Computed values

r²SCAN+rVV10 gives Ag₃V in Pm3̄m, no. 221 (in the VPd₃ lattice) a N(E) within ~0.2 eV of E_F of 0.468 states/eV per atom, an avg. Fermi velocity v_F of 4.153 10⁵ m/s, a spin polarization near E_F of 8.23 % and a maximum local spin moment of 2.791 Bohr magnetons.

DFT (PBEsol) predicts that SnBa₂O₄ in Pbam, no. 55 (remark: without LO-TO splitting) has a highest Γ-point phonon frequency of 564 cm-1.

MACE-MPA-0 (machine-learned potential) gives CeCuOS in P4/nmm a formation energy per atom of -2.03 eV per atom.

r2SCAN meta-GGA predicts that n = 3 Ruddlesden–Popper Ti₃Sr₄O₁₀ (+1.6% (110) biaxial strain) has an a-axis length of 3.918 Å, a c lattice constant of 28.59 Å, a ρ_calc of 4.950 g/cm3, an average nearest-neighbor distance of 2.124 Å, a shortest O–neighbor distance in the first coordination shell of 1.959 Å and a maximum first-shell O–neighbour separation r_max of 2.018 Å. When unstrained Ti3Sr4O10 (Ruddlesden-Popper n=3, I4/mmm) is measured, a = 3.9 Å.

BEEF-vdW gives GaInSTe in P3̄m1, no. 164 (remark: without LO-TO splitting) a highest Γ-point phonon frequency of 256 cm-1.

DFT-LDA predicts that ScFBrI in R3m has a calculated band-gap energy of 1.48 eV.

DFT (PBEsol) predicts that Sn₄CuZn₃Sc₄ in Imm2, no. 44 has a frequency of the lowest Γ-point optical mode (negative values denote imaginary frequencies) of -76.36 cm-1.

r2SCAN meta-GGA gives Al₈NP₇ in P4̄m2, no. 115 (under 3 GPa pressure) a V/N of 18.3 Å^3/atom.

SCAN predicts that ordered Sr₀.₅Ca₀.₅Cu in Amm2, no. 38 has a N(E) within ~0.2 eV of E_F of 0.537 states/eV per atom and an avg. Fermi velocity v_F of 5.289 10⁵ m/s.

HSE06 hybrid DFT predicts that Sc4HfZrN4 in C2/m has a formation energy per atom of -1.60 eV per atom.

DFT (PBEsol) predicts that BeAg2SiSe4 in I-4 has a formation energy per atom of -0.37 eV per atom.

DFT-LDA gives Al₂InNAs₂ in P3m1, no. 156 (remark: without LO-TO splitting) a highest Γ-point phonon frequency of 687 cm-1.

bond-order (force field) gives cadmoselite (CdSe) (+1% [11̄00] uniaxial strain) a V/N of 27.7 Å^3/atom. In the lab, unstrained CdSe (P63mc) shows a volume of 28.05 Å³/atom (diffraction).

vdW-DF2 gives NaPt2S3 in R-3m a V/N of 22.2 Å^3/atom.

DFT (PBEsol) gives Al₃CuRu₂ in Cmmm, no. 65 (under 7.5 GPa pressure) a N(E) within ~0.2 eV of E_F of 0.302 states/eV per atom.

r2SCAN meta-GGA predicts that ordered ScGa₀.₅Al₁.₅ in R3̄m, no. 166 has a phonon-limited in-plane resistivity ρ_ab at 300 K of 17.87 μΩ cm, a phonon-induced electrical resistivity in the c direction at 300 K of 17.80 μΩ cm, an electron-phonon coupling constant λ of 0.265 and an electron MFP at 300 K of 8.684 nm.